DFT-HSE06 gives CaCu3Ge4O12 (Im-3) a largest absolute integrated magnetization in any Cu atomic sphere of 0.75 Bohr magnetons. In experiments on CaCu3Ge4O12 (Im-3), the ordered moment is 1.1 μB (polycrystal, for Cu, 5 K, SQUID saturation magnetization per Cu). DFT-HSE06 gives orthorhombic CrK2RbO4 (No. 42) a largest absolute integrated magnetization in any Cr atomic sphere of 0.78 Bohr magnetons.